Computed values

## Mn3Te4 (P-43m)
r2SCAN results
largest site-resolved magnetic moment: 4.24 μ_B
Js: 0.67 T
magnitude of the spin polarisation P at the Fermi energy: 100 %
magnetic energy difference ΔE = E_other − EFM (lowest-energy other order): 61 meV per magnetic atom

## Bi3Ni3Ti2 (P4/mmm)
r2SCAN+rVV10 results
ΔHf: -0.1 eV per atom

## NiAs-type VTe (P63/mmc)
HSE06 results
average altermagnetic splitting ⟨ΔE⟩ from HSE06: 0.145 eV

## AlAgS2 (P3m1)
G0W0 with spin-orbit coupling results
computed Eg: 3.1 eV
observed: AlAgS2 (I-42d): band gap = 3.19 eV (single crystal, 300 K, thermoreflectance)

## VMnCuSe4 (Pm)
r2SCAN+rVV10 results
average volume per atom: 20 Å3/atom

## Al3CuTe5 (P1), (0 0 1) face
r2SCAN+rVV10 results
γ_surf: 0.5 J/m2

## Ga (Cmcm)
r2SCAN results
net spin moment: 0.0 μ_B/atom

## ZrC2N4 (Pbcn)
r2SCAN+rVV10 results
net spin moment: 0.0 μ_B/atom

## Ru3P4 (P-1)
r2SCAN+rVV10 results
average volume per atom: 14 Å3/atom

## Ga3In4P3Se6 (F222), light: sun, lifetime: 1, gap: HSE06, bands: semilocal
HSE06, with r2SCAN's spin-orbit correction results
computed band-gap energy (Eg) in the PV cell: 1.30 eV

## LiMg8Mn2ScV3O15 (P1)
r2SCAN+U results
calculated density: 4.26 g/cm^3
formation energy ΔEcp relative to the most competing phases: 33 meV/atom

## CaCo3C (Pm-3m), double counting: fixed, bands: pbesol, kelvin: 600
PBEsol+DMFT at 600 K with a fixed double counting, paramagnetic results
paramagnetic DMFT band gap: 0.0 eV
DMFT quasiparticle mass enhancement m*/mb: 2.09
Sommerfeld constant per formula unit calculated within DMFT: 28.8 mJ/(mol K²)
largest long-lived local moment along one axis in paramagnetic DMFT: 0.43 μ_B
max. local √⟨m_z²⟩ (DMFT): 1.44 μ_B